First-principles data

We ran GGA-PBEsol on chalcopyrite ZnSnP2 (I-42d, no. 122) and found that its volume is 22 Å³ per atom.

We ran GGA-PBEsol on the (11-20) surface of Co2Pd (P-3m1) (3.8 Å film) and found that its vacuum work function is 4.7 eV.

When the (110) surface of TiAuAg2 (P4/mmm) (7.1 Å film) is calculated with GGA-PBEsol, the magnetization M is 0.3 μB per atom.

When the point defect Se_B (site 2 of 3) in YB4 (P4/mbm, no. 127) (1 out of 32) is calculated with SevenNet-0 (machine-learned potential), the substitution energy is 3.9 eV.

When a neutral Cu vacancy (site 1 of 4) in PdCu7 (Pmmm) (32-atom cell, Pd-rich) is calculated with WC (remark: doubtful: it includes the strain energy of another functional's geometry), the defect formation enthalpy ΔH_f is 1.5 eV.

We ran GGA-PBEsol on CsRbSnBr6 (F-43m, no. 216) and found that its volume is 34 Å³ per atom.

We ran r²SCANh on TaVO5(010) surface (P21/m, no. 11) (5.6-Å-thick slab) and found that its conduction band minimum below the vacuum level is 4.5 eV.

When a slab model of the (001) surface of LuBi (around 12 Å in thickness) is calculated with WC, the DOS near E_F (about ±0.2 eV) is 0.141 states/eV per atom.

We ran r²SCAN+D3(BJ) on a freestanding sheet of Sb3GaSeS3Te2 (Cm, no. 8) (number of layers: 2) (remark: doubtful: the gap is so narrow that the bands may be inverted) and found that its CBM effective mass is 0.47 mₑ.

We ran r2SCAN meta-GGA on LaThRu6B4 (P6/mmm) and found that its ΔE_f is -0.5 eV/atom.

We ran GGA-PBEsol on beta-Co(001) surface (8.7-Å-thick slab) and found that its magnetization M is 1.7 μB per atom.

When the point defect Sb_S^{0} in a sheet of GeSb2STe3 (supercell size: 28 atoms, reference: pure elements) is calculated with revTPSS (remark: doubtful: it includes the strain energy of another functional's geometry), the defect formation enthalpy ΔH_f is 1.1 eV.

We ran RPBE on Ir2Al9(001) surface (P21/c, no. 14) (8.7-Å-thick slab) (remark: doubtful: it includes the strain energy of another functional's geometry) and found that its E_surf is 1.5 J/m^2.

When K4HfZrF12 (C2, no. 5) is calculated with SevenNet-l3i5 (machine-learned potential), the G_VRH is 17.15 GPa, the E_VRH is 45.06 GPa, the highest zone-center phonon frequency of the computed cell is 523.2 cm⁻¹, the ΔE_mix vs. C2/c K2HfF6 and C2/c K2ZrF6 is -0.035 meV per atom, the Poisson's ratio (Voigt–Reuss–Hill average) is 0.314 and the v_L (polycrystal) is 3.978 km/s.

When the (0001) surface of MoPb2 (P6222) (12.6 Å film) is calculated with GGA-PBEsol, the E_surf is 0.8 J/m^2.

We ran GGA-PBEsol on MgAgN(010) surface (Pnma, no. 62) (7.1-Å-thick slab) and found that its vacuum work function is 4.3 eV.

We ran GGA-PBEsol on the point defect Nb_Ta in AgTaS3 (Cmcm, no. 63) (1 out of 6) and found that its substitution energy is 0.0 eV.

When the point defect Cd_Cu in AgCuS (Pnma, no. 62) (1 out of 8) is calculated with PBEsol+D3 (remark: doubtful: it includes the strain energy of another functional's geometry), the substitution energy is 0.9 eV.

We ran GGA-PBE on ordered Zr0.5Hf0.5O2(010) surface (P21/m, no. 11) (3.4-Å-thick slab) and found that its calculated direct band gap is 4.398 eV.

We ran GGA-PBE on ordered In0.5Ga0.5P(100) surface (Pmn21, no. 31) (4.0-Å-thick slab) (remark: doubtful: it includes the strain energy of another functional's geometry) and found that its E_surf is 0.5 J/m^2.

As measured, ZnGa2O4 (Fd-3m) has a static permittivity of 10.5 (microwave Hakki-Coleman resonator). We ran GGA-PBEsol on spinel ZnGa2O4 (Fd-3m) and found that its static dielectric constant ε_0 is 11.

We ran GGA-PBEsol on the point defect Al_Ti^{0} in Ti2NbMoAl12 (Pmmm, no. 47) (32-site supercell) and found that its DOS near E_F (about ±0.4 eV) is 0.338 states/eV per atom.

When hcp Pb(10-10) surface (14.9-Å-thick slab) is calculated with GGA-PBEsol, the DOS near E_F (about ±0.2 eV) is 0.476 states/eV per atom.

We ran r2SCAN meta-GGA on the (010) surface of PtNiGe2 (P21/c) (8.9 Å film) (remark: doubtful: it includes the strain energy of another functional's geometry) and found that its E_surf is 1.2 J/m^2.